- CaCdMg<sub>10</sub> (#191): PBE (remark: doubtful) near-Fermi-level density of states (DOS, window half-width ≈ 0.4 eV) 0.511 states/eV per atom
- In2Ga3AlP6 (Cm): PET-OMat-S (machine-learned potential) incompressibility 70 GPa
- BaSrNb2O6 (P4/mmm): MACE-MPA-0 (machine-learned potential) incompressibility 163 GPa
- Sc<sub>2</sub>Cr<sub>2</sub>Fe<sub>2</sub>O<sub>9</sub> (#55): PBE+U magnetic moment 0.00 μ_B/atom
- HfZr<sub>2</sub>Nb<sub>2</sub>N<sub>5</sub> (#160): r2SCAN near-Fermi-level density of states (DOS, window half-width ≈ 0.2 eV) 0.356 states/eV per atom
- rocksalt LuTe (#225): revPBE V/N 27.9 A^3/atom [measured: volume = 26.48 Å³/atom (diffraction)]
- SbBN<sub>2</sub> (#35): rev-vdW-DF2 near-Fermi-level density of states (DOS, window half-width ≈ 0.2 eV) 0.369 states/eV per atom, mean Fermi velocity ⟨v<sub>F</sub>⟩ 4.430 10⁵ m/s
- ordered Ta<sub>0.75</sub>Nb<sub>0.25</sub>C (#12): r2SCAN formation energy -0.72 eV atom⁻¹
- ordered RuGe<sub>0.25</sub>Sn<sub>0.75</sub> (#146): PBEsol mass per unit volume 10.65 g/cm³, mean nearest-neighbour distance 2.560 angstrom, cell parameter a 7.232 angstrom, lattice constant c 8.599 angstrom, mean distance between the tin site and the 13 closest atoms 2.919 angstrom
- MoReS<sub>2</sub>Te<sub>2</sub> (#44), -1% biaxial strain in the (001) plane: PBEsol maximum distance from Mo to its first-shell neighbors 2.341 angstrom, strain perpendicular to the (001) plane 1.000 %
- NbZrCrN<sub>3</sub> (#156): PBE V/N 10.6 A^3/atom
- FeTaO<sub>2</sub>S<sub>2</sub> (#10), on the lattice of FeTaO2Se2: PBEsol near-Fermi-level density of states (DOS, window half-width ≈ 0.4 eV) 0.477 states/eV per atom, degree of spin polarisation around E<sub>F</sub> -22.77 %, maximum atom-resolved spin moment 3.209 μB
- ScTiC<sub>2</sub> (#166), -2% uniaxial strain along [0001]: SevenNet-l3i5 (machine-learned potential) strain energy per atom 4.739 meV per atom, uniaxial stress (tension positive) -6.629 GPa
- Tl<sub>2</sub>FeGeTe<sub>4</sub> (#121): PET-OMat-S (machine-learned potential) formation energy -0.12 eV atom⁻¹
- Ti<sub>3</sub>Co<sub>3</sub>Ge<sub>2</sub>Si (#174), -1% biaxial strain in the (0001) plane: SevenNet-0 (machine-learned potential) V/N 13.4 A^3/atom
- GaAl2As2Sb (P3m1): HSE03 theoretical E<sub>gap</sub> 0.69 eV